DFT results

Formula & Symmetry & Case & measured & Method & Remark & Volume [Å³/atom] \\
\hline
tetragonal SnSi₆C & P4̄2m & (001) in-plane biaxial strain of +2.4% & - & BLYP & - & 20 \\
cubic VRu₂Cd & Fm3̄m & under 10 GPa pressure & - & HSE & - & 14 \\
trigonal Al₂In₃Ga₃N₈ & P3m1 & - & - & PET-OMAD-S (machine-learned potential) & - & 13 \\
HfAg2 & P4/nmm & - & - & OFR2 & - & 18 \\
Ga2Al5InN8 & Pm & - & - & BEEF-vdW & - & 12 \\
tetragonal Sc₃Pd₂Ni & P4/mmm & uniaxially strained by -3% along [110] & - & r2SCAN+SOC & - & 17 \\
tetragonal Pt₂Sn & I4/mmm & - & - & r²SCAN & - & 19 \\
tetragonal Ru₃Cu₂Al₅ & P4/mmm & - & - & r²SCAN & - & 13 \\
orthorhombic Cs₂Na₂TiTe₄ & C222 & - & - & PET-MAD-S 1.6 (machine-learned potential) & - & 43 \\
rhombohedral potassium metaphosphate & R3m & - & KPO3 (Pnma): volume 17.11 Å³/atom (diffraction) & SevenNet-0 (machine-learned potential) & - & 19 \\
tetragonal Mg₂PbSiAs₄ & I4̄ & - & - & r2SCAN+SOC & - & 26 \\
tetragonal LaCoAl₅ & P4/mmm & - & - & r²SCAN & - & 18 \\
monoclinic KRbNa₂ZrTe₄ & P2 & - & - & r²SCAN & - & 43 \\
stannite Cu₂HgGeS₄ & - & - & volume 19.84 Å³/atom (diffraction) & vdW-DF-C09 & - & 20 \\
Pt3TeS5 & Cm & -1.5% uniaxial strain along [010] & - & BEEF-vdW & doubtful: it relaxed to a cell whose proportions differ from the given one's by over 8% & 23 \\
Ti6Co4CuAg & I4/mmm & - & - & MACE-MPA-0 (machine-learned potential) & - & 14 \\
trigonal V₂TiSiC₄ & P3m1 & uniaxially strained by +2.25% along [0001] & - & GGA-PBEsol & - & 11 \\
tetragonal Mg₄P₂O & I4/mmm & - & - & TPSS & - & 16 \\
Ir4Co & I4/m & - & - & HSE & - & 14 \\
monoclinic KBiO₂ & C2/c & (010) in-plane biaxial strain of +2% & unstrained KBiO2 (C2/c): volume 18.92 Å³/atom (diffraction) & GGA-PBEsol & - & 19 \\
orthorhombic TaNbP₂ & Pmm2 & (010) in-plane biaxial strain of -0.75% & - & optPBE-vdW & - & 16 \\
tetragonal Pb₄CdS₃Se₂ & I4mm & - & - & rev-vdW-DF2 & - & 26 \\
tetragonal TaCoGe & P4/nmm & uniaxially strained by -0.75% along [001] & - & r2SCAN+SOC & - & 14 \\
rhombohedral In₂PSb & R3m & - & - & r²SCAN & - & 30 \\
SnCdS2 & Pmmm & - & - & rVV10 & - & 23 \\
tetragonal Li₃PTe₄ & I4̄2m & - & - & r2SCAN+D3(BJ) & - & 29 \\
CuC2N3 & Cmcm & -1% biaxial strain in the (010) plane & - & r2SCAN+D3(BJ) & doubtful: it relaxed to a cell whose proportions differ from the given one's by over 8% & 13 \\
In2Ge2O7 & Fd-3m & - & In2Ge2O7 (C2/m): volume 12.73 Å³/atom (300 K, diffraction) & PET-MAD-S 1.6 (machine-learned potential) & - & 10 \\
HfIrPdIn & F-43m & - & - & LDA & - & 17 \\
tetragonal Mg₅Zr₃ & I4/mmm & - & - & GGA-PBEsol & - & 22 \\
tetragonal SrNiRuGe₂ & I4̄m2 & (001) in-plane biaxial strain of +3% & - & MACE-MPA-0 (machine-learned potential) & - & 20 \\
cubic calcium metasilicate perovskite & - & uniaxially strained by +1% along [001] & unstrained CaSiO3 (P-1): volume 13.36 Å³/atom (diffraction) & LDA & - & 9 \\